Computed values

AgZnGaSe3 [Cm] by MACE-MPA-0 (machine-learned potential) (remark: without LO-TO splitting) => highest Γ-point phonon frequency 240 cm-1
ZrAl2Ge [I4/mmm, #139] by r2SCAN meta-GGA (remark: without LO-TO splitting) => highest Γ-point phonon frequency 318 cm-1
chalcopyrite CuBSe2 [I-42d], -4.5% uniaxial strain along [001] by r2SCAN meta-GGA (remark: without LO-TO splitting) => highest Γ-point phonon frequency 596 cm-1
CaIrSn [P4/nmm, #129], +3% isotropic strain within the (001) plane by GGA-PBEsol (remark: without LO-TO splitting) => highest Γ-point phonon frequency 208 cm-1
B7P2As3Sb2 [R3m] by r2SCAN meta-GGA (remark: without LO-TO splitting) => highest Γ-point phonon frequency 764 cm-1
BaCd3Te4 [Cmmm, #65] by PET-MAD-S 1.6 (machine-learned potential) (remark: without LO-TO splitting) => highest Γ-point phonon frequency 145 cm-1
ordered LiInS1.5Se0.5 [C2, #5] by GGA-PBEsol (remark: without LO-TO splitting) => highest Γ-point phonon frequency 375 cm-1
wurtzite ZnSe [P6_3mc, #186], ε_biax = -4.5% in the (10-10) plane, all other strains zero by r2SCAN meta-GGA (remark: without LO-TO splitting) => highest Γ-point phonon frequency 255 cm-1 [experiment: unstrained ZnSe (zinc blende, F-43m): highest zone-centre phonon 205 cm⁻¹ (powder, 300 K, Raman scattering)]
alpha-Si3N4, applied [0001]–[11-20] shear of +2.25% by r2SCAN meta-GGA (remark: without LO-TO splitting) => highest Γ-point phonon frequency 1038 cm-1 [experiment: unstrained Si3N4 (P31c): highest zone-centre phonon 1034 cm⁻¹ (powder, Raman spectroscopy at room temperature)]
MoFe8 [I4/mmm, #139] by PET-OMat-S (machine-learned potential) (remark: without LO-TO splitting) => highest Γ-point phonon frequency 294 cm-1
KVCl6 [F-43m] by r2SCAN meta-GGA (remark: without LO-TO splitting) => highest Γ-point phonon frequency 351 cm-1
CaMg2P2O8 [P-3, #147] by GGA-PBEsol (remark: without LO-TO splitting) => highest Γ-point phonon frequency 1166 cm-1
SnCl3 [C2/m, #12] by PBEsol+D3 (remark: without LO-TO splitting) => highest Γ-point phonon frequency 369 cm-1
ordered Hg0.5Zn0.5Se [Cm, #8], under 4 GPa by r2SCAN meta-GGA (remark: without LO-TO splitting) => highest Γ-point phonon frequency 239 cm-1
AgHfSb [P4/nmm, #129] by GGA-PBEsol (remark: without LO-TO splitting) => highest Γ-point phonon frequency 167 cm-1
ordered Lu2Se2.5S0.5 [P-1, #2] by r2SCAN meta-GGA (remark: without LO-TO splitting) => highest Γ-point phonon frequency 271 cm-1
HfCd [P4/nmm] by PET-OMAD-S (machine-learned potential) (remark: without LO-TO splitting) => highest Γ-point phonon frequency 159 cm-1
TiAu4Ag [C2/m] by SevenNet-0 (machine-learned potential) (remark: without LO-TO splitting) => highest Γ-point phonon frequency 149 cm-1
ordered Sn0.5Ge0.5S0.75Se0.25 [Cm, #8], +1% isotropic strain within the (001) plane by GGA-PBEsol (remark: without LO-TO splitting) => highest Γ-point phonon frequency 230 cm-1
Ba3Ti2S7 [I4/mmm, #139], under 0.5 GPa by GGA-PBEsol (remark: without LO-TO splitting) => highest Γ-point phonon frequency 335 cm-1
WAlO4 [C2/m], +1% biaxial strain in the (001) plane by PET-OMAD-S+D3(BJ) (machine-learned potential) (remark: without LO-TO splitting) => highest Γ-point phonon frequency 871 cm-1
CsRbNa2Ti2O6 [Amm2], +3.6% uniaxial strain along [100] by r2SCAN meta-GGA (remark: without LO-TO splitting) => highest Γ-point phonon frequency 817 cm-1
SiS2 [Pna21], +0.75% biaxial strain in the (001) plane by PET-OMAD-S (machine-learned potential) (remark: without LO-TO splitting) => highest Γ-point phonon frequency 559 cm-1 [experiment: unstrained SiS2 (bulk chain structure of edge-sharing tetrahedra, Ibam): highest zone-centre phonon 630 cm⁻¹ (Raman)]
β-cristobalite SiO2 [I-42d, #122] by Tersoff (force field) (remark: without LO-TO splitting) => highest Γ-point phonon frequency 1230 cm-1 [experiment: SiO2 (rutile (stishovite), P42/mnm): highest zone-centre phonon 967 cm⁻¹ (Raman scattering)]